Calculated properties

fluorite calcium fluoride, Se-on-F substitution (Se_F), 1 in 16
functional: HSE06
calculated widest gap in the density of states around EF: 4.859 eV
calculated energy separation between the highest filled and lowest empty states: 1.150 eV
net spin magnetic moment per cell: 1 μ_B
highest spin magnetic moment among all atomic sites: 0.523 μ_B
measured: undoped CaF2 (Fm-3m): optical gap = 11.11 eV (single crystal, synchrotron normal-incidence reflectance)

AlF3 (Pm-3m), neutral O interstitial, 32-atom cell
functional: HSE06@PBE
calculated widest gap in the density of states around EF: 6.563 eV
calculated energy separation between the highest filled and lowest empty states: 6.563 eV
measured: undoped AlF3 (R-3c): band gap = 11.0 eV (approximate value)

Au₃TaS₂Te₂ (Cmm2, orthorhombic), Br-on-S substitution (Br_S), under -0.8% of biaxial strain in the (010) plane (on the ordered crystal's own axes), 1 in 8
functional: HSE06
calculated widest gap in the density of states around EF: 1.150 eV
calculated energy separation between the highest filled and lowest empty states: 0.021 eV
net spin magnetic moment per cell: 1 μ_B
highest spin magnetic moment among all atomic sites: 0.185 μ_B

Zn₅S₂Te₃ (Cm, monoclinic)
functional: HSE06@PBE
calculated widest gap in the density of states around EF: 1.158 eV
calculated energy separation between the highest filled and lowest empty states: 1.158 eV

Ba₂TiSnO₆ (Fm3̄m, cubic)
functional: PBE
calculated widest gap in the density of states around EF: 3.131 eV
calculated energy separation between the highest filled and lowest empty states: 3.131 eV

2H-zinc(II) sulfide, Br-on-S substitution (Br_S), under -0.5% of biaxial strain in the (0001) plane, 25% Br
functional: PBE+D3
calculated widest gap in the density of states around EF: 0.597 eV
calculated energy separation between the highest filled and lowest empty states: 0.000 eV
measured: undoped ZnS (2H, P63mc): band gap = 3.91 eV (2 K, gap at Gamma)

InAlSb₂ (P3m1, trigonal), neutral Al-on-In antisite defect (Al_In), 36-atom cell
functional: HSE06@PBE
calculated widest gap in the density of states around EF: 1.231 eV
calculated energy separation between the highest filled and lowest empty states: 1.231 eV

GeSi2O6 (C2), neutral Ge vacancy, 36-atom cell
functional: HSE06@PBE
calculated widest gap in the density of states around EF: 3.510 eV
calculated energy separation between the highest filled and lowest empty states: 1.032 eV
net spin magnetic moment per cell: 4 μ_B
highest spin magnetic moment among all atomic sites: 0.536 μ_B

Ga₄Al₃As₇ (Cm, monoclinic)
functional: PBEsol
calculated widest gap in the density of states around EF: 0.768 eV
calculated energy separation between the highest filled and lowest empty states: 0.768 eV

cotunnite-type calcium hydride (Pnma, orthorhombic), neutral interstitial O atom (Oᵢ), 48-atom cell
functional: HSE06@PBE
calculated widest gap in the density of states around EF: 4.311 eV
calculated energy separation between the highest filled and lowest empty states: 4.311 eV

RbLuO₂ (R3̄m, rhombohedral), neutral interstitial H atom (Hᵢ), 28-atom cell
functional: r2SCAN
calculated widest gap in the density of states around EF: 3.334 eV
calculated energy separation between the highest filled and lowest empty states: 0.240 eV

In₃P₂As (P3m1, trigonal), neutral As vacancy (V_As), 24-atom cell
functional: TPSS
remark: doubtful: the moment doesn't fit the electron count, so bands are partly filled on this k-mesh
calculated widest gap in the density of states around EF: 0.239 eV
calculated energy separation between the highest filled and lowest empty states: 0.000 eV